DFT results

[HISS] orthorhombic ZrSn (space group Cmcm, #63): cell volume per atom = 22.6 Å³/atom
[HISS] monoclinic HfV2SnS8 (space group P2/m, #10), on the lattice of TiV2SnS8: computed band gap = 0.00 eV
[GGA-PBEsol] LaSmBiO2 (space group P4/mmm): magnetization M = 1.06 Bohr magnetons per atom
[LDA] cubic LiZrRhSn (space group F-43m, #216) (remark: without LO-TO splitting): top zone-centre optical mode = 397 cm-1
[r²SCAN] rock-salt ZnS, -2.4% biaxial strain in the (001) plane: computed band gap = 0.00 eV [measured: unstrained ZnS (phase not stated): band gap = 3.6 eV (300 K)]
[r²SCAN] tetragonal PdCu (space group P4/mmm, #123), on the lattice of AuCu: computed band gap = 0.00 eV [measured: unstrained PdCu (Pm-3m): band gap = 0 eV (metallic, no gap)]
[MACE-MPA-0 (machine-learned potential)] orthorhombic Cu4AgGa (space group Cmmm, #65): cell volume per atom = 13.6 Å³/atom
[GGA-PBEsol] rhombohedral Sc3Ag3VTe8 (space group R-3m, #166), at 6 GPa: cell volume per atom = 24.0 Å³/atom
[r²SCAN] monoclinic Ta2Mo4C3 (space group C2/m, #12), C2/m order with 50% unlike pairs: ΔHf = -0.32 eV atom⁻¹
[r²SCAN] rhombohedral Cu3Bi (space group R-3m, #166): cell volume per atom = 15.7 Å³/atom
[revM06] monoclinic BaSrTl4S4 (space group P2/m, #10): computed band gap = 3.33 eV
[HSE] rhombohedral Fr4HgP2 (space group R-3m, #166): computed direct gap Eg,dir = 1.169 eV, harmonic average of the effective mass of holes over crystal directions = 0.995 m_0